DFT results

Q: What does r2SCAN give for ordered Ge0.5Si2.5N4 (space group No. 6) (biaxially strained by -1.2% in the (100) plane)?
A: The static dielectric constant is 7.9.

Q: What does PBE give for delafossite CuAlO2 (space group R-3m) (-1.2% biaxial strain in the (0001) plane)?
A: The static dielectric constant is 9.6.
Experiment gives unstrained CuAlO2 (R-3m) a static permittivity of 9.3 (single crystal, in the basal plane, infrared reflectance and fringe fit).